Computed values

With r²SCAN, we obtain for Ga2Pd2ScLa (space group P-3m1) a calculated electronic band gap of 0.0 eV. Calculations on ZnCdMg2Se4 (space group Cm) with rMGGAC yield a calculated electronic band gap of 3.0 eV. Calculations on ordered GeSe0.5Te0.5 (space group R3m) with r2SCAN+rVV10 yield a calculated electronic band gap of 0.3 eV. With r²SCAN, we obtain for calcium gallate (space group P21) a calculated electronic band gap of 3.7 eV. In the lab, unstrained LaNbO4 (monoclinic fergusonite, C2/c) shows a band gap of 4.35 eV (powder, UV-vis diffuse reflectance). With optB88-vdW, we obtain for fergusonite LaNbO4 (space group C2/c) (+2% biaxial strain in the (010) plane, other dimensions held) a calculated electronic band gap of 3.8 eV. Calculations on GaNbY (space group P4/nmm) with r²SCAN yield a calculated electronic band gap of 0.0 eV. With rev-vdW-DF2, we obtain for GaSr2Si3 (space group Pmm2) a calculated electronic band gap of 0.0 eV. With GGA-PBEsol, we obtain for inverse Heusler SnRuMn2 (-1.5% isotropic strain within the (111) plane) (remark: doubtful) a calculated electronic band gap of 0.0 eV. Calculations on Sn3SiO8 (space group Cmmm) (on the lattice of Sn3GeO8) with HISS+SOC yield a calculated electronic band gap of 4.3 eV. With HISS, we obtain for Cu2LuMg (space group Fm-3m) a calculated electronic band gap of 0.0 eV. With HSE, we obtain for Au2CaF8 (space group C2/m) a calculated electronic band gap of 4.1 eV. Calculations on In2Ag2SeTe3 (space group C2) with HSE yield a calculated electronic band gap of 1.0 eV. Calculations on AgTe2 (space group C2/c) with GGA-PBEsol yield a calculated electronic band gap of 0.0 eV. Calculations on WZnRa2O6 (space group Fm-3m) with HSE yield a calculated electronic band gap of 4.5 eV. Calculations on LiNbO2 (space group P63/mmc) (+1% uniaxial strain along [11-20]) with GLLB-SC yield a calculated electronic band gap of 2.2 eV. With HSE, we obtain for InPSSe3 (space group P1) a calculated electronic band gap of 2.7 eV.